DFT results

When Au2TiAl in No. 123 is calculated with optB88-vdW, the total magnetic moment per atom is 0.2 μB per atom.
When L12 MnNi3 in No. 221 (+0.8% (001) biaxial strain) is calculated with rSCAN, the total magnetic moment per atom is 1.4 μB per atom. Experiment gives unstrained MnNi3 (Pm-3m) a saturation moment per atom of 1.015 μB (ordered, annealed 3 weeks at 470 C, extrapolated to infinite field and 0 K, specific magnetization).
When ZrCo4Sn in No. 216 is calculated with DFT (PBEsol), the total magnetic moment per atom is 0.5 μB per atom.
When VPd3 in No. 166 is calculated with r2SCAN meta-GGA, the total magnetic moment per atom is 0.4 μB per atom.
We ran DFT-LDA on BaCoNiSb2 in No. 119 and found that its total magnetic moment per atom is 0.1 μB per atom.
When Co2AlGe in No. 123 is calculated with optB88-vdW, the total magnetic moment per atom is 0.3 μB per atom.
We ran r2SCAN meta-GGA on Cu2MoBr6 in No. 148 (-2.4% (0001) biaxial strain) and found that its total magnetic moment per atom is 0.2 μB per atom.
We ran vdW-DF-C09 on NbCo2 in Immm and found that its total magnetic moment per atom is 0.5 μB per atom.
We ran DFT (PBEsol) on Ni4N (tetranickel nitride) in No. 221 (-1.2% (001) biaxial strain) and found that its total magnetic moment per atom is 0.3 μB per atom.
When D022 VPt3 in No. 139 (+3% (100) biaxial strain) is calculated with DFT (PBEsol), the total magnetic moment per atom is 0.1 μB per atom. As measured, unstrained VPt3 (I4/mmm) has a saturation moment per atom of 0.025 μB (4.2 K, high-field magnetization to 150 kOe).
We ran HSE06 hybrid DFT on Ti3Cu2Zn in No. 123 (in the unit cell of Sc3Cu2Zn) and found that its total magnetic moment per atom is 0.6 μB per atom.
We ran DD-PBE0 on LiFeF6 in No. 149 (in the unit cell of LiRuF6) and found that its total magnetic moment per atom is 0.4 μB per atom.
We ran PBEsol+SOC on Co4CuAgAl2 in No. 65 and found that its total magnetic moment per atom is 0.5 μB per atom.
When ilmenite-type manganese metastannate in No. 148 is calculated with DFT (PBEsol) (remark: not the ground state), the total magnetic moment per atom is 1.0 μB per atom.
When VSi3C4 in No. 8 is calculated with DFT (PBEsol), the total magnetic moment per atom is 0.1 μB per atom.
When VMn2 in No. 12 (in the unit cell of VMo2) is calculated with r2SCAN meta-GGA (remark: doubtful), the total magnetic moment per atom is 1.4 μB per atom.